DFT results

We ran r²SCAN on AsBeCu (R-3m, rhombohedral) and found that its hole mass (harmonic mean over directions) is 0.198 m_e.
We ran r2SCANh on B2 barium monotelluride and found that its volume is 38.0 Å³/atom. In the lab, BaTe (Fm-3m) shows a volume of 42.62 Å³/atom (diffraction).
When PdS2Sn (R-3m, rhombohedral) (using the PdSnSe2 cell parameters) is calculated with r²SCAN, the density of states within about 0.2 eV of the Fermi level is 0.734 states/eV per atom, the mean Fermi velocity is 5.117 10⁵ m/s, the Drude plasma energy (mean over directions) is 5.273 eV, the Drude plasma energy (in the basal plane) is 5.251 eV, the Drude plasma energy (along c) is 5.315 eV and the resistivity times mean free path, ρλ (mean over directions) is 10.09 10⁻¹⁶ Ω m².
When NaO2Sc (P6_3/mmc, hexagonal) is calculated with DD-RSH-CAM, the theoretical band gap is 7.59 eV.
When Cu2HgSe3SnTe (Cm, monoclinic) is calculated with r²SCAN, the energy of formation is -0.29 eV/atom.
We ran HSE on PdCd (Pnma) and found that its density of states within about 0.2 eV of the Fermi level is 0.340 states/eV per atom.
We ran HSE on BGeNaO4 (I-4, tetragonal) and found that its theoretical band gap is 6.57 eV.
When Pt3V2Zn (P4/mmm, tetragonal) (uniaxial strain ∥ [001]: +0.75%) is calculated with LDA, the volume is 13.6 Å³/atom.
We ran PET-MAD-S 1.6 (machine-learned potential) on LaRh2Zn3 (P6/mmm, hexagonal) (uniaxial strain ∥ [1-100]: +1%) and found that its energy relative to the unstrained cell is 0.308 meV/atom and its uniaxial stress, positive in tension is 0.566 GPa.
When La2AgC (R-3m) is calculated with WC (remark: doubtful: it includes the strain energy of another functional's geometry), the energy of formation is -0.07 eV/atom.
We ran LDA on Br3ClGeNa2 (Amm2, orthorhombic) and found that its hole mass (harmonic mean over directions) is 1.125 m_e, its shear modulus (Hill average) is 11.21 GPa, its Young's modulus (Hill average) is 28.73 GPa, its highest zone-centre vibration of the computed cell is 225.7 cm⁻¹, its Poisson's ratio (Hill average) is 0.281 and its longitudinal speed of sound in a polycrystal is 3.180 km/s.
We ran r²SCAN on GeMg4Mn4Si3 (I4mm, tetragonal) (remark: not the ground state) and found that its theoretical band gap is 0.00 eV.
When AsBrCaMg (P4/nmm, tetragonal) is calculated with optB88-vdW, the theoretical band gap is 1.40 eV.
When Ti2Rh6B (Fm-3m) is calculated with HSE, the energy of formation is -0.87 eV/atom.
When In2N6Sc3Y (P3m1, trigonal) is calculated with PET-OMat-S (machine-learned potential), the lowest optical phonon at the zone centre (negative if imaginary) is 72.07 cm⁻¹.
We ran MS2 on RbTlSb2S4 (C2) and found that its mean electron mass is 0.67 m_e.